DFT results

At the DFT-PBE level, orthorhombic NbW2TiO8 (Cmmm, No. 65) shows an atomic volume of 11.4 Å^3/atom.
At the PET-OMAD-S (machine-learned potential) level, rhombohedral AgSn (R-3m, No. 166) shows an atomic volume of 21.1 Å^3/atom.
According to PBE+D3(BJ), trigonal Hf2ZrSe6 (P-3m1, No. 164) ((0001) plane strained biaxially by -1.2%) has an atomic volume of 23.8 Å^3/atom.
At the DFT (LDA) level, rhombohedral Fe4PbSi3 (R3, No. 146) shows an atomic volume of 12.3 Å^3/atom.
According to PET-MAD-S 1.6+D3(BJ) (machine-learned potential), monoclinic ordered Sc0.5In0.125Al0.25Ga0.125N (P2/m, No. 10) (uniaxial strain ε = -1% along [010]) has an atomic volume of 10.4 Å^3/atom.
According to DFT (LDA), AuVC2O6 (R-3) has an atomic volume of 10.2 Å^3/atom.
According to DFT-PBE, cubic PtInAl (F-43m, No. 216) ((001) plane strained biaxially by +1.2%) has an atomic volume of 20.3 Å^3/atom.
According to PET-OMat-S (machine-learned potential), trigonal AuCu2I3 (P3m1, No. 156) (uniaxial strain ε = -2.4% along [11-20]) has an atomic volume of 29.8 Å^3/atom.
At the non-SCC DFTB (tight binding) level, β-Si3N4 shows an atomic volume of 10.5 Å^3/atom. Experiment gives it a volume of 10.39 Å³/atom (200 K, diffraction).
At the DFT-PBE level, wolframite-type ScTaO4 (P2/c, No. 13) shows an atomic volume of 11.9 Å^3/atom.
According to DFT-PBE, LaRu2As2 (I4/mmm) has an atomic volume of 19.2 Å^3/atom.
At the GFN1-xTB (tight binding) level, CuPt-ordered GaP0.5As0.5 ((11-20) plane strained biaxially by +1.5%) shows an atomic volume of 23.7 Å^3/atom.
At the DFT-PBEsol level, Fe7Co (Immm) (-0.5% biaxial strain in the (001) plane) shows an atomic volume of 10.9 Å^3/atom.
At the CHGNet 0.3.0+D3(BJ) (machine-learned potential) level, hexagonal K3Bi (P63/mmc) shows an atomic volume of 43.4 Å^3/atom. When K3Bi (P63/mmc) is measured, the volume is 45.17 Å³/atom (diffraction).
At the rev-vdW-DF2 level, cubic BaZrO3 shows an atomic volume of 15.0 Å^3/atom. In the lab, it shows a volume of 14.73 Å³/atom (diffraction).
At the PET-OMAD-S (machine-learned potential) level, tetragonal AgAuHgSiTe4 (I-4, No. 82) shows an atomic volume of 30.6 Å^3/atom.